Calculated properties

compound; symmetry; system; experimental value; method; remark; result
trigonal C2GeSi2Sn; P3m1; gallium incorporated on the germanium sublattice, 1 in 4; -; PET-MAD-S 1.6 (machine-learned potential); -; substitution energy 0.15 eV
2H-SSeW; -; two-dimensional crystal, 2 layers; SSeW (P3m1): optical gap 1.84 eV (film, 1 layer, photoluminescence band centre); r2SCAN+rVV10; -; theoretical E_gap 1.15 eV
Rb4PtPdC4; P-3m1; -; -; DFT (PBEsol); -; "a-axis lattice constant 5.339 Å; lattice parameter c 10.43 Å; density 4.457 g cm⁻³; average nearest-neighbour interatomic distance 2.155 Å; minimum interatomic distance 1.274 Å"
Pt2GeSi; Pmma; (100) surface, 9.8 Å film; -; DFT (PBEsol); -; electronic density of states near the Fermi level (within about 0.2 eV) 0.199 states/eV per atom
zincblende Si0.5Ge0.5(110) slab; F-43m; 13.9 Å film, hydrogen-capped; -; r2SCAN meta-GGA; -; theoretical Eg (direct) 1.148 eV
zincblende CdS(110) slab; F-43m; 6.2 Å film; -; DFT (PBE); doubtful: it includes the strain energy of another functional's geometry; specific surface energy 0.39 J/m^2
orthorhombic AsFe3NiP; Pmn21; -; -; DFT (PBEsol); -; volume 11.3 Å³/atom
monoclinic Ge2S3Sb4Te5; Pm; -; -; rev-vdW-DF2; -; "a-axis lattice constant 6.988 Å; lattice constant b 4.128 Å; lattice parameter c 14.04 Å; density 5.726 g cm⁻³; average nearest-neighbour interatomic distance 2.787 Å; lattice parameter β (conventional cell) 102.0 °"